Simulation summary

Formula  Functional  E$_{form}$ [eV/atom]  lab value
cubic barium zirconate  r2SCAN+rVV10  -3.67  formation enthalpy -1780 kJ/mol (298 K, Barin's thermochemical tables)